Simulation summary

Compound; Space group; Case; Theory; Remark; Result; observed
Cu2ZnSnS4; I-4; -; DFT-LDA; doubtful: the result may have an error that comes from the set-up or the analysis; calculated largest energy gap near the Fermi level 0.200 eV; -
GeSi; C2, No. 5; -; hybrid DFT (HSE06); -; "calculated largest energy gap near the Fermi level 1.024 eV; calculated HOMO-LUMO energy gap ΔE_HL 1.024 eV"; Si0.5Ge0.5 (alloy, amorphous): optical gap 1.43 eV (film, hydrogenated a-Si,Ge:H, about 50 at.% Ge, magnetron sputtered, Tauc plot)
GeSi5; Cc, No. 9; P incorporated on the Si sublattice (site 3 of 5), 1 in 60; DFT (r2SCAN); doubtful: the cells may differ in a second way, such as a distortion that only some of them made, so their differences needn't come from the stated change; calculated largest energy gap near the Fermi level 0.659 eV; -
BrF4Li; I-4, No. 82; -; hybrid DFT (HSE06); -; "calculated largest energy gap near the Fermi level 5.403 eV; calculated HOMO-LUMO energy gap ΔE_HL 5.403 eV"; -
BaH2O7Br2; C2/c; neutral Br vacancy, 24-atom cell; PBE0; -; "calculated largest energy gap near the Fermi level 4.189 eV; calculated HOMO-LUMO energy gap ΔE_HL 4.189 eV; net magnetic moment of the simulation cell (spin only) 1 Bohr magnetons; maximum local spin moment 0.344 Bohr magnetons"; -
Cl6CsI; R-3m, No. 166; S incorporated on the Cl sublattice, 1 in 24; hybrid DFT (HSE06); doubtful; calculated largest energy gap near the Fermi level 1.606 eV; -
MgSTe3Zn3; Pm, No. 6; Se incorporated on the Te sublattice (next to 2 Mg and 2 Zn), 1 in 12; GW (G0W0 from r2SCAN); -; "calculated largest energy gap near the Fermi level 1.788 eV; calculated HOMO-LUMO energy gap ΔE_HL 1.788 eV"; -
O7Si2SnZn; C2/c, No. 15; -; DFT (PBEsol); -; "calculated largest energy gap near the Fermi level 2.849 eV; calculated HOMO-LUMO energy gap ΔE_HL 2.849 eV"; -
BiCsLiTl; R3m, No. 160; Sn incorporated on the Bi sublattice, 1 in 8; DFT (PBEsol); -; "calculated largest energy gap near the Fermi level 0.225 eV; calculated HOMO-LUMO energy gap ΔE_HL 0.000 eV"; -
GePtS2Se; C2/m, No. 12; -; hybrid DFT (HSE06); -; "calculated largest energy gap near the Fermi level 1.784 eV; calculated HOMO-LUMO energy gap ΔE_HL 1.784 eV"; -
Na2PtTe2; Cmc21; -; hybrid DFT (HSE06); -; "calculated largest energy gap near the Fermi level 1.427 eV; calculated HOMO-LUMO energy gap ΔE_HL 1.427 eV"; -
Al3GaIn3P7; R3m, No. 160; Mg incorporated on the In sublattice (site 1 of 3), 1 in 9; DFT (r2SCAN); -; "calculated largest energy gap near the Fermi level 1.359 eV; calculated HOMO-LUMO energy gap ΔE_HL 0.000 eV"; -
cubic gallium mononitride; -; Pt incorporated on the Ga sublattice, 1 in 27; hybrid DFT (HSE06); -; "calculated largest energy gap near the Fermi level 1.567 eV; calculated HOMO-LUMO energy gap ΔE_HL 1.567 eV; net magnetic moment of the simulation cell (spin only) 3 Bohr magnetons; maximum local spin moment 1.434 Bohr magnetons"; undoped GaN (β, F-43m): band gap 3.23 eV (300 K, direct)
CsIO3 (caesium iodate); Pmn2_1, No. 31; S incorporated on the O sublattice (5-fold site), 1 in 18; hybrid DFT (HSE06); -; "calculated largest energy gap near the Fermi level 4.204 eV; calculated HOMO-LUMO energy gap ΔE_HL 4.204 eV"; undoped CsIO3 (R3m): band gap 4.2 eV (powder)
Ge2Bi2Te5; R3m; -; DFT-LDA; -; "calculated largest energy gap near the Fermi level 0.231 eV; calculated HOMO-LUMO energy gap ΔE_HL 0.231 eV"; -
MgS4SeZn4; Imm2, No. 44; -; hybrid DFT (HSE06); -; "calculated largest energy gap near the Fermi level 3.084 eV; calculated HOMO-LUMO energy gap ΔE_HL 3.084 eV"; -
Sr2CaPbS4; P2/m; Al substituting for Pb, 16.7% Al; DD-RSH-CAM; -; "calculated largest energy gap near the Fermi level 1.555 eV; calculated HOMO-LUMO energy gap ΔE_HL 1.323 eV; net magnetic moment of the simulation cell (spin only) 1 Bohr magnetons; maximum local spin moment 0.316 Bohr magnetons"; -
Cd2O6WZn; P2_1/c, No. 14; In incorporated on the Zn sublattice, 1 in 4; hybrid DFT (HSE06); -; "calculated largest energy gap near the Fermi level 3.926 eV; calculated HOMO-LUMO energy gap ΔE_HL 0.000 eV"; -
Cl3INb; C2/m, No. 12; Se incorporated on the Cl sublattice (2-fold site), 1 in 18; LC-ωPBE; doubtful; calculated largest energy gap near the Fermi level 5.878 eV; -
CdI2 (cadmium diiodide); -; nanosheet; HISS; -; "calculated largest energy gap near the Fermi level 3.832 eV; calculated HOMO-LUMO energy gap ΔE_HL 3.832 eV"; -
Sr2ZnS3; Pnma; -; HISS; -; "calculated largest energy gap near the Fermi level 3.787 eV; calculated HOMO-LUMO energy gap ΔE_HL 3.787 eV"; -
INaO6Pb2; P2_1/c, No. 14; N incorporated on the O sublattice (site 3 of 3), 1 in 24; r2SCAN+rVV10; doubtful; calculated largest energy gap near the Fermi level 1.961 eV; -
F5SrY; C2/c, No. 15; -; EV93; -; "calculated largest energy gap near the Fermi level 7.856 eV; calculated HOMO-LUMO energy gap ΔE_HL 7.856 eV"; -
MgCd2Zn5O8; Pm; -; hybrid DFT (HSE06); -; "calculated largest energy gap near the Fermi level 1.838 eV; calculated HOMO-LUMO energy gap ΔE_HL 1.838 eV"; -